Compound; Space group; Case; Functional; Remark; Result; measured
Co2Ga2S5; P63/mmc; -; r2SCAN+rVV10; -; "lattice constant a 3.555 Å; lattice constant c 28.84 Å; density 4.392 g/cm³; mean distance to the nearest neighbour 2.280 Å"; -
CaSb; P63/mmc; +3% isotropic strain within the (0001) plane; r2SCAN meta-GGA; -; lattice constant a 4.935 Å; -
ordered PbS0.5Te0.5; R3m; +1% isotropic strain within the (0001) plane; r2SCAN meta-GGA; -; "lattice constant a 4.467 Å; lattice constant c 85.58 Å; density 7.736 g/cm³; mean distance to the nearest neighbour 3.098 Å; shortest distance from Te to its first shell of neighbours 3.237 Å; longest distance from Te to its first shell of neighbours 3.246 Å"; -
CuHg2AlTe4; Pmn21; -1% uniaxial strain along [100]; r2SCAN meta-GGA; -; "lattice constant a 8.738 Å; lattice constant b 7.748 Å; lattice constant c 7.340 Å; density 6.697 g/cm³; mean distance to the nearest neighbour 2.654 Å; shortest distance from Al to its first shell of neighbours 2.632 Å"; -
Ce2O3; P-3m1; -1.5% isotropic strain within the (11-20) plane; DFT (PBEsol); -; "lattice constant a 3.760 Å; lattice constant c 5.844 Å; density 7.505 g/cm³; mean distance to the nearest neighbour 2.341 Å; shortest distance from O to its first shell of neighbours 2.286 Å; longest distance from O to its first shell of neighbours 2.626 Å"; "unstrained Ce2O3 (hexagonal A-type, P-3m1): a = 3.891, c = 6.062 Å (powder X-ray diffraction); unstrained Ce2O3 (trigonal, P-3m1): density = 6.86 g/cm³"
CMoNZr; R3m; external pressure of 3 GPa; r2SCAN meta-GGA; -; "lattice constant a 3.172 Å; lattice constant c 15.45 Å; density 7.888 g/cm³; mean distance to the nearest neighbour 2.206 Å; shortest distance from Zr to its first shell of neighbours 2.264 Å; longest distance from Zr to its first shell of neighbours 2.265 Å"; -
GeIn2O6Zn; R3; -; DFT (PBEsol); -; "lattice constant a 5.287 Å; lattice constant c 13.93 Å; density 6.853 g/cm³; mean distance to the nearest neighbour 1.972 Å"; -
Nb2O8VW; Cmmm; -; r2SCAN meta-GGA; not the ground state; "lattice constant a 6.741 Å; lattice constant b 6.817 Å; lattice constant c 5.897 Å; density 6.723 g/cm³; mean distance to the nearest neighbour 1.960 Å"; -
ordered Ge0.75Si0.25; P21/m; -; r2SCAN meta-GGA; -; "lattice constant a 6.524 Å; lattice constant b 3.952 Å; lattice constant c 6.835 Å; density 4.636 g/cm³; mean distance to the nearest neighbour 2.411 Å; β of the conventional cell 90.01 °"; -
Au; Fm-3m; +1.5% isotropic strain within the (111) plane; r2SCAN meta-GGA; -; "lattice constant a 4.138 Å; density 18.49 g/cm³; mean distance to the nearest neighbour 2.889 Å; shortest distance from Au to its first shell of neighbours 2.889 Å; longest distance from Au to its first shell of neighbours 2.961 Å; strain normal to the (111) plane -2.242 %"; unstrained Au (fcc, Fm-3m): a = 4.08 Å, density = 19.28 g/cm³ (293 K, X-ray diffraction)
BaCuZn2; Cmcm; -; r2SCAN meta-GGA; -; "lattice constant a 4.120 Å; lattice constant b 11.76 Å; lattice constant c 7.506 Å; density 6.058 g/cm³; mean distance to the nearest neighbour 2.677 Å; shortest distance from Cu to another atom 2.517 Å"; -
Hf2NbS5Te; Cm; uniaxial [100] strain of -1%; r2SCAN+D3(BJ); -; "lattice constant a 18.46 Å; lattice constant b 3.576 Å; lattice constant c 6.154 Å; density 6.030 g/cm³; mean distance to the nearest neighbour 2.531 Å; shortest distance from S to its first shell of neighbours 2.482 Å"; -
C5H4N2O3Se2; P-1; external pressure of 3 GPa; HSE06+D3; -; "lattice constant a 5.768 Å; lattice constant b 7.260 Å; lattice constant c 8.761 Å; density 2.956 g/cm³; mean distance to the nearest neighbour 1.247 Å; shortest distance from C to its first shell of neighbours 1.215 Å"; -
Ca2IrO6Zn; C2/m; -; r2SCAN meta-GGA; -; "lattice constant a 9.476 Å; lattice constant b 5.475 Å; lattice constant c 5.531 Å; density 6.127 g/cm³; mean distance to the nearest neighbour 2.024 Å; β of the conventional cell 125.0 °"; -
In4Se5S3; Cm; Cm order with 44% unlike pairs; HSE06+D3; -; "lattice constant a 22.38 Å; lattice constant b 3.839 Å; lattice constant c 7.167 Å; density 5.243 g/cm³; mean distance to the nearest neighbour 2.477 Å; β of the conventional cell 102.2 °"; -
BaIrK2O5; Immm; +0.5% isotropic strain within the (001) plane; r2SCAN meta-GGA; -; "lattice constant a 3.865 Å; lattice constant b 5.939 Å; lattice constant c 12.55 Å; density 5.624 g/cm³; mean distance to the nearest neighbour 2.207 Å; shortest distance from Ir to its first shell of neighbours 1.933 Å"; -
As2La2MnS2Zn; P-4m2; -; DFT (PBEsol); -; "lattice constant a 4.436 Å; lattice constant c 8.940 Å; density 5.777 g/cm³; mean distance to the nearest neighbour 2.659 Å; shortest distance from La to its first shell of neighbours 2.741 Å; longest distance from La to its first shell of neighbours 2.741 Å"; -
In3Pd2Y3; P-62m; -2.4% isotropic strain within the (0001) plane; r2SCAN meta-GGA; -; "lattice constant a 7.496 Å; lattice constant c 3.782 Å; density 7.435 g/cm³; mean distance to the nearest neighbour 2.939 Å; shortest distance from Y to its first shell of neighbours 2.944 Å; longest distance from Y to its first shell of neighbours 2.944 Å"; -
Ag2La4Ru; C2/m; external pressure of 6 GPa; r2SCAN meta-GGA; doubtful: two programs disagree under PBEsol; lattice constant a 11.07 Å; -
CoCs2FSSe; Cm; uniaxial [11-20] strain of +2%; HSE06 hybrid DFT; -; "lattice constant a 6.566 Å; lattice constant b 3.744 Å; lattice constant c 11.48 Å; density 5.354 g/cm³; mean distance to the nearest neighbour 2.661 Å; shortest distance from Co to its first shell of neighbours 2.396 Å"; -
Sn5S2SeTe2; R-3m; -; r2SCAN meta-GGA; -; "lattice constant a 4.304 Å; lattice constant c 52.35 Å; density 5.883 g/cm³; mean distance to the nearest neighbour 3.003 Å; shortest distance from Sn to its first shell of neighbours 2.936 Å; longest distance from Sn to its first shell of neighbours 3.151 Å"; -
ordered MoTe0.25S1.75; R3m; -; r2SCAN+rVV10; -; "lattice constant a 6.426 Å; lattice constant c 19.36 Å; density 5.295 g/cm³; mean distance to the nearest neighbour 2.431 Å"; -
AgAlSe2; P-4m2; +1.5% isotropic strain within the (001) plane; HSE06 hybrid DFT; -; "lattice constant a 4.005 Å; lattice constant c 6.242 Å; density 4.856 g/cm³; mean distance to the nearest neighbour 2.484 Å; shortest distance from Al to its first shell of neighbours 2.425 Å; longest distance from Al to its first shell of neighbours 2.425 Å"; unstrained AgAlSe2 (chalcopyrite, I-42d): density = 5.07 g/cm³ (X-ray)
Hf2ZrTiSi4; Pm; -4.5% uniaxial strain along [100]; r2SCAN meta-GGA; -; "lattice constant a 4.966 Å; lattice constant b 3.774 Å; lattice constant c 6.926 Å; density 7.784 g/cm³; mean distance to the nearest neighbour 2.521 Å; shortest distance from Zr to its first shell of neighbours 2.636 Å"; -
BaO6PbTa2; P4/mmm; +1% isotropic strain within the (001) plane; r2SCAN meta-GGA; -; "lattice constant a 4.114 Å; lattice constant c 8.122 Å; density 9.694 g/cm³; mean distance to the nearest neighbour 2.211 Å; shortest distance from Ta to its first shell of neighbours 2.021 Å; longest distance from Ta to its first shell of neighbours 2.057 Å"; -
AuCdF5; P-1; -; HSE06 hybrid DFT; -; "lattice constant a 4.204 Å; lattice constant b 5.290 Å; lattice constant c 5.903 Å; density 5.464 g/cm³; mean distance to the nearest neighbour 1.971 Å; shortest distance from Au to its first shell of neighbours 1.916 Å"; -
WC-type BRu; -; external pressure of 4.5 GPa; r2SCAN meta-GGA; -; "lattice constant a 2.845 Å; lattice constant c 2.837 Å; density 9.342 g/cm³; mean distance to the nearest neighbour 2.170 Å; shortest distance from B to its first shell of neighbours 2.170 Å; longest distance from B to its first shell of neighbours 2.170 Å"; BRu (WC type, P-6m2) at ambient pressure: a = 2.852, c = 2.855 Å
Ba4Zn2PNAs2; Pm; -1.5% biaxial strain in the (001) plane; r2SCAN meta-GGA; -; "lattice constant a 7.236 Å; lattice constant b 4.229 Å; lattice constant c 9.674 Å; density 5.116 g/cm³; mean distance to the nearest neighbour 2.491 Å; shortest distance from N to its first shell of neighbours 1.918 Å"; -
Mg3Hg2SeTe4; R3m; -1% biaxial strain in the (0001) plane; HSE06 hybrid DFT; -; "lattice constant a 4.494 Å; lattice constant c 55.75 Å; density 5.433 g/cm³; mean distance to the nearest neighbour 2.749 Å; shortest distance from Mg to its first shell of neighbours 2.669 Å; longest distance from Mg to its first shell of neighbours 2.807 Å"; -
Ga3SSe2; P3m1; -1.5% isotropic strain within the (0001) plane; HSE06+D3; -; "lattice constant a 3.647 Å; lattice constant c 24.44 Å; density 4.708 g/cm³; mean distance to the nearest neighbour 2.399 Å; shortest distance from Ga to its first shell of neighbours 2.346 Å; longest distance from Ga to its first shell of neighbours 2.456 Å"; -
CFI3; Pnma; external pressure of 4.5 GPa; r2SCAN+D3(BJ); -; "lattice constant a 7.946 Å; lattice constant b 9.959 Å; lattice constant c 6.466 Å; density 5.345 g/cm³; mean distance to the nearest neighbour 1.830 Å"; -
L12 AgPt3; Pm-3m; -; r2SCAN meta-GGA; -; "lattice constant a 3.972 Å; density 18.37 g/cm³; mean distance to the nearest neighbour 2.809 Å"; a = 3.9 Å (AuCu3 I type (L1_2))